Simulation summary

According to r2SCAN, CaGa₂Ge₂ [P3̄m1, no. 164] has a number of electrons in occupied 4s states per Ga atom of 1.0, a centroid of the occupied Ga 4s PDOS (E_F = 0) of -7.13 eV, a number of electrons in occupied 4p states per Ga atom of 1.9, a centroid of the occupied Ga 4p PDOS (E_F = 0) of -4.61 eV, a number of electrons in occupied 4s states per Ge atom of 1.4 and a centroid of the occupied Ge 4s PDOS (E_F = 0) of -8.73 eV. At the r2SCAN level, HfTi2NiCu2Al3 [Amm2] shows a σ_abs/V for a small spherical nanoparticle in water at λ = 400–700 nm of 15 μm²/μm³ and a σ_abs/V for a small spherical nanoparticle in water at λ = 700–1350 nm of 4.8 μm²/μm³. According to r2SCAN, SrGeO2S [Cmcm] has an energy spacing of the two uppermost valence bands of 0.00 eV. According to r2SCAN, Ti₂Ru₅B₄ [Pbam, no. 55] has a Ti 3d projected DOS at the Fermi level (states/eV per Ti atom) of 0.60, a Ru 4d projected DOS at the Fermi level (states/eV per Ru atom) of 0.34 and a B 2p projected DOS at the Fermi level (states/eV per B atom) of 0.092. At the r2SCAN+rVV10 level, CuSO₃ [C2/m, no. 12] shows a shear modulus of 16.0 GPa, a Young's modulus of 41.1 GPa, a Poisson's ratio ν of 0.29, a crystal density of 3.63 g/cm^3, a bulk modulus B of 24.4 GPa and an elastic anisotropy index Aᵁ of 3.3. According to r2SCAN, Ba₂SrZn₆ [P6/mmm, no. 191] has a reflectance (λ = 450 nm) of 47 %, a reflectance (λ = 550 nm) of 66 %, a reflectance (λ = 633 nm) of 67 % and a reflectance (λ = 650 nm) of 68 %. At the r2SCAN level, Y₂ScRhAl₃Ge₂ [Amm2, no. 38] shows a σ_abs/V for a small spherical nanoparticle in water at λ = 400–700 nm of 10 μm²/μm³ and a σ_abs/V for a small spherical nanoparticle in water at λ = 700–1350 nm of 3.5 μm²/μm³. At the r2SCAN+U level, manganese(III) arsenate [Pnc2, no. 30] shows a V/N of 9.6 Å^3/atom. When MnAsO4 (P21/c) is measured, the volume is 11.89 Å³/atom (293 K, diffraction). At the r2SCAN level, Gd4Ni2Zn3 [P2/m] shows a number of electrons in occupied 5d states per Gd atom of 2.6, a centroid of the occupied Gd 5d PDOS (E_F = 0) of -1.99 eV, a number of electrons in occupied 4f states per Gd atom of 7.1, a centroid of the occupied Gd 4f PDOS (E_F = 0) of -5.29 eV, a number of electrons in occupied 3d states per Ni atom of 8.9 and a centroid of the occupied Ni 3d PDOS (E_F = 0) of -2.05 eV. According to r2SCAN, Cu4GaAl [C2/m] has a 46 component of the elastic stiffness tensor in Voigt notation of 0.7 GPa. According to r2SCAN, CuAg4Zn5 [P4/mmm] has an unscreened Drude plasma energy of 9.00 eV, a lowest bare plasma energy over all polarisations of 8.57 eV, a first (lowest) plasmon energy of 10.54 eV, a plasmonic quality factor −ε_1/ε_2 at 633 nm of 1.9, a total solar absorptance of an opaque surface of 17 % and a visible light transmittance of a 10 nm film of 38 %. According to r2SCAN, Li4(BH4)(NH2)3 [I213] has an electron effective mass m* of 0.64 m_e. According to r2SCAN, ordered Sr₀.₅Ca₁.₅Ge [Pmc2₁, no. 26] has an E above hull of 6 meV/atom, a cohesive energy per atom of 3.35 eV atom⁻¹ and a crystal density of 3.35 g/cm^3. According to r2SCAN, La3Mg2Ga [P-3m1] has a La 5d projected DOS at the Fermi level (states/eV per La atom) of 1.33, a La 4f projected DOS at the Fermi level (states/eV per La atom) of 0.14, a Ga 4s projected DOS at the Fermi level (states/eV per Ga atom) of 0.040 and a Ga 4p projected DOS at the Fermi level (states/eV per Ga atom) of 0.56. According to r2SCAN, AuRh(SO₄)₂ [C2/m, no. 12] has a number of electrons in occupied 5d states per Au atom of 9.6, a gold 5d band centre (filled states only, valence band top at zero) of -1.18 eV, a number of electrons in occupied 4d states per Rh atom of 7.3, a rhodium 4d band centre (filled states only, valence band top at zero) of -2.51 eV, a number of electrons in occupied 3p states per S atom of 1.2 and a sulfur 3p band centre (filled states only, valence band top at zero) of -8.00 eV. At the r2SCAN+rVV10 shifted to the HSE06 gap level, SrAuScTe3 [Pnma] shows a long-wavelength refractive index of 3.18, an ε_∞ of 10.1, an index of refraction at 589 nm of 4.01, a birefringence Δn at long wavelengths of 0.104, an optical anisotropy Δn (589 nm) of 0.473 and a photon energy hν at the 1 per micron onset of direct absorption of 1.17 eV.